DFT results

Crystal & Space group & Case & experiment & Theory & Remark & Result \\
\hline
Al3Zr & P4/mmm & - & Al3Zr (I4/mmm): volume = 17.34 Å³/atom (diffraction) & r²SCAN & - & cell volume per atom 17.7 A^3/atom \\
CuNiN & P4/nmm, tetragonal & at a pressure of 12 GPa & - & r²SCAN & - & electronic DOS in a window of about ±0.2 eV centered on the Fermi energy 0.441 states/eV per atom \\
AlGa$_{5}$As$_{6}$ & C222, orthorhombic & - & - & LDA & doubtful: it includes the strain energy of another functional's geometry & formation enthalpy -0.36 eV per atom \\
HfTi2B6 & P6/mmm & - & - & HSE12 & - & electronic DOS in a window of about ±0.2 eV centered on the Fermi energy 0.101 states/eV per atom \\